Calculated properties

We ran DFT (LDA) on RhV [P4/mmm] and found that its calculated band gap is 0.0 eV. We ran DD-r2SCANH+SOC on HgCdMg2S2Se2 [Pmm2] (+3% biaxial strain in the (010) plane, other dimensions held) and found that its calculated band gap is 2.4 eV. When AuMgRbSe2 [P2/c] (on the lattice of KMgAuSe2) is calculated with DFT-PBEsol, the calculated band gap is 2.0 eV. When Ru2ZrSb [P4/mmm] is calculated with hybrid DFT (HSE06), the calculated band gap is 0.0 eV. When HfZr2Se3Te3 [P3m1] is calculated with DFT-PBEsol, the calculated band gap is 0.0 eV. When Pb2KRbSb2 [P4mm] is calculated with DFT (r2SCAN), the calculated band gap is 0.0 eV. When PbMg2SiPAs3 [P1] is calculated with WC, the calculated band gap is 0.7 eV. When SrPdNi [Imma] is calculated with HISS, the calculated band gap is 0.0 eV. When KCs2AsF6 [Fm-3m] is calculated with DD-RSH-CAM, the calculated band gap is 8.5 eV. When BiAsSeTe2 [P2/m] is calculated with HSE06+D3(BJ), the calculated band gap is 0.3 eV. When Be2HgCdTe4 [P3m1] is calculated with DD-r2SCANH, the calculated band gap is 1.5 eV. We ran WC on PtTe [R3m] and found that its calculated band gap is 0.0 eV. Experiment gives PtTe (R-3m) a band gap of 0 eV (a metal, no gap). When Lu2MgGeO6 [R3] is calculated with B3PW91, the calculated band gap is 6.3 eV. We ran DFT (LDA) on TiAuAgLi2S4 [I222] and found that its calculated band gap is 1.2 eV. When GaHf2N [P63/mmc] is calculated with BLYP, the calculated band gap is 0.0 eV. When AlTi2HfB [P4/mmm] is calculated with HSEsol, the calculated band gap is 0.0 eV. When CdZn2Ir3Sr6 [Cm] is calculated with HISS, the calculated band gap is 0.0 eV. We ran HSE12s on PdNb3 [Pm-3n] and found that its calculated band gap is 0.0 eV. When Cs2SN2 [R-3m] is calculated with AM05, the calculated band gap is 0.9 eV. When RhLiNa2H6 [P-3m1] is calculated with PBEsol+DMFT, the calculated band gap is 2.8 eV. We ran hybrid DFT (HSE06) on Cd3ZnO4 [P-43m] and found that its calculated band gap is 1.2 eV. In the lab, Cd3ZnO4 (alloy, Fm-3m) shows an optical gap of 2.8 eV. We ran hybrid DFT (HSE06) on CaO2 [C2/c] and found that its calculated band gap is 5.3 eV. We ran DFT-PBEsol on TiMo4 [R-3m] and found that its calculated band gap is 0.0 eV. When SrO2 [C2/c] (-2.25% biaxial strain in the (001) plane, other dimensions held) is calculated with hybrid DFT (HSE06), the calculated band gap is 5.1 eV. We ran r2SCAN+SOC on MgHg2S3 [Immm] and found that its calculated band gap is 0.0 eV. We ran WC on SbGa3N3As [P3m1] and found that its calculated band gap is 0.0 eV. When AlGaBP3 [Imm2] is calculated with hybrid DFT (HSE06), the calculated band gap is 1.5 eV. When InSbSeTe2 [C2/m] is calculated with r2SCAN+D4 (remark: doubtful: the gap is so narrow that the bands may be crossed or inverted), the calculated band gap is 0.1 eV. We ran optB88-vdW on Ga2InSb3 [I-4m2] (at 3 GPa) and found that its calculated band gap is 0.0 eV. When InBPSb [R3m] (-1% uniaxial strain along [0001]) is calculated with hybrid DFT (HSE06), the calculated band gap is 1.1 eV. When beta-TiAl2O5 (+2% uniaxial strain along [001], other dimensions held) is calculated with GLLB-SC, the calculated band gap is 5.2 eV. When InGaTe3 [Cmc21] is calculated with DD-RSH-CAM, the calculated band gap is 1.1 eV.